Simulation summary

Compound & Symmetry & System & Theory & Remark & V/N [A^3/atom] & experimental value \\
\hline
Zn$_{4}$Cu$_{3}$ & I4/mmm & - & DFT-r2SCAN & - & 12.7 & - \\
TiCu2Al & Fm-3m & - & GAM & - & 13.9 & volume 13.66 Å³/atom (diffraction) \\
TiTa3SSe7 & Pm & - & optB88-vdW & - & 22.4 & - \\
BaMoS$_{4}$ & I4$_{1}$/a & - & DFT-HSE06 & - & 28.6 & - \\
Sr$_{2}$Ca$_{4}$SeTe$_{5}$ & C2/m & -1% strain applied along the [010] axis & DFT-r2SCAN & - & 33.0 & - \\
CoPt$_{6}$In & P4/mmm & (001) biaxial strain, ε = -1% & MACE-MPA-0 (machine-learned potential) & not the ground state & 15.5 & - \\
BaSr$_{4}$Mg & Amm2 & - & DFT-r2SCAN & - & 51.0 & - \\
Sb$_{4}$N$_{6}$O & Pnnm & - & DFT-PBEsol & - & 21.4 & - \\